compound; symmetry; system; functional; result; measured
Ta2N (ditantalum nitride); P-3m1, trigonal; -1.2% uniaxial strain along [0001]; PBEsol; "unit cell dimension a 3.096 Å; cell length c 4.763 Å; calculated density 15.78 g/cm³; average distance from each atom to its closest neighbor 2.156 Å; shortest Ta–neighbor distance in the first coordination shell 2.156 Å; distance from tantalum to the furthest atom in its first coordination sphere 2.156 Å"; "unstrained Ta2N (Mo2C type, pseudohexagonal, P-3m1): a = 3.048, c = 4.918 Å; unstrained Ta2N (P63/mmc): density 15.6 g/cm³ (300 K, bulk material)"
Co1 Fe1; Pmm2, orthorhombic; -; PBEsol; "unit cell dimension a 2.781 Å; lattice constant b 3.964 Å; cell length c 7.931 Å; calculated density 8.719 g/cm³; average distance from each atom to its closest neighbor 2.412 Å; smallest separation between any cobalt atom and another atom 2.401 Å"; Co1 Fe1 (phase not stated): density 8.3 g/cm³ (Permendur, nominal 50% Co)
Ho12 Li1 Mn6; Im-3, cubic; -; PBE; average volume per atom 24.0 Å^3/atom; -
In2AuGaP4; Pmm2; +2.4% biaxial strain in the (100) plane; PBEsol; average volume per atom 23.4 Å^3/atom; -
Ga1 O4 Sc1 Zn1; R3m, rhombohedral; -; CHGNet 0.3.0 (machine-learned potential); lowest zone-center optical phonon frequency (negative if imaginary) 88.22 cm-1; -
Ga2 O5 Ti1; C2/c, monoclinic; -0.8% uniaxial strain along [010]; optB88-vdW; electron effective mass m* 1.17 m_e; -
ZrSiO4 (zirconium silicate); P2_1/c, monoclinic; -; MACE-MPA-0 (machine-learned potential); average volume per atom 10.4 Å^3/atom; ZrSiO4 (I41/amd): volume 10.91 Å³/atom (diffraction)
Cd2 S1 Se1; P3m1, trigonal; -; LDA; average volume per atom 25.9 Å^3/atom; -